Calculated properties

compound & symmetry & method & remark & volume [Å³ per atom] & measured \\
\hline
EuHgPb & P63mc & PBEsol & - & 27.8 & - \\
BaIrCu & C2/m & PET-OMat-S (machine-learned potential) & - & 25.2 & - \\
lanthanum aluminate & P2_1/m & r2SCAN & - & 14.1 & LaAlO3 (Pm-3m): volume = 11.11 Å³/atom (diffraction) \\
Sn2AgYS4 & P2/m & BEEF-vdW & - & 24.0 & - \\
3R-tungsten diselenide & R3m & MACE-MPA-0+D3(BJ) (machine-learned potential) & - & 20.4 & WSe2 (P63/mmc): volume = 20.26 Å³/atom (diffraction) \\
W3Ta & Immm & MACE-MPA-0 (machine-learned potential) & - & 16.5 & - \\
PtNi3Rh4Ge4 & P-43m & PBEsol & - & 14.6 & - \\
Ba4BiI5 & Immm & MACE-MPA-0 (machine-learned potential) & - & 50.6 & - \\
In2Y7Se3 & C2/m & r2SCAN & doubtful & 27.3 & - \\
Pd2B & Pnnm & PBEsol & - & 12.4 & volume = 12.47 Å³/atom (diffraction) \\
AgDyTe2 & P-42_1m & PET-OMat-S (machine-learned potential) & - & 29.8 & - \\
Ti3Si2Ge4 & C2 & PBEsol & - & 14.9 & - \\